r²SCAN run on Ga₄MgSr in P6/mmm finished: enthalpy of formation = -0.36 eV per atom
PET-MAD-S 1.6 (machine-learned potential) run on rock-salt PbS, +0.5% (110) biaxial strain finished: E_strain = 0.422 meV atom⁻¹, average in-plane normal stress (+ tensile, − compressive) = 0.489 GPa
LAK run on Ge₅SSe₃Te in I4mm (remark: doubtful: it includes the strain energy of another functional's geometry) finished: enthalpy of formation = -0.01 eV per atom
PBE0 run on CrLaCl₂F₄ in I4/mmm, alternating spin-up and spin-down (001) planes finished: magnetization M = 0.00 μB/atom
SevenNet-l3i5+D3(BJ) (machine-learned potential) run on AlInCaSe₄ in I-4, +2% (100) biaxial strain finished: E_strain = 2.847 meV atom⁻¹, average in-plane normal stress (+ tensile, − compressive) = 0.778 GPa
MACE-MPA-0 (machine-learned potential) run on Ti2Rh4Ni2B in I4/mmm finished: enthalpy of formation = -0.62 eV per atom
HSE run on Al₂In₃PSb₄ in C2 finished: volume = 30.4 Å³ per atom
GGA-PBEsol run on Mn4IrPdNi2 in Cmmm, at 10 GPa finished: magnetization M = 0.60 μB/atom
r²SCAN run on tetragonal scheelite VBiO₄ in I4₁/a, -1% [001] uniaxial strain finished: electron band mass = 1.13 m_0
LAK run on K₂GeBr₆ in I4/m finished: electron band mass = 0.48 m_0
HSE run on AgY in Cmcm finished: volume = 25.0 Å³ per atom [expt.: AgY (Pm-3m): volume = 23.52 Å³/atom (diffraction)]
SG4 run on BaLaPd2P2 in P-3m1, -1.2% biaxial strain in the (0001) plane finished: electronic density of states near the Fermi level (within about 0.2 eV) = 0.262 states/eV per atom, E_strain = 4.478 meV atom⁻¹, average in-plane normal stress (+ tensile, − compressive) = -2.723 GPa
HSE12 run on Zr3TiAs4 in P3m1, at 5 GPa finished: calculated band-gap energy = 0.00 eV
r²SCAN+D3(BJ) run on Sn₂TaSe₄Te₂ in P3m1 finished: volume = 26.9 Å³ per atom
PBEsol+DMFT run on Sn₂VTi₅O₂ in Amm2, external pressure of 6 GPa finished: max. long-lived d moment (PM state) = 0.464 Bohr magnetons, largest equal-time local magnetic moment of any d shell = 1.956 Bohr magnetons, quasiparticle mass renormalisation = 1.332
LDA run on C₁₂H₁₂N₂Te₂ in P-1 finished: volume = 10.5 Å³ per atom [expt.: volume = 11.63 Å³/atom (93 K, diffraction)]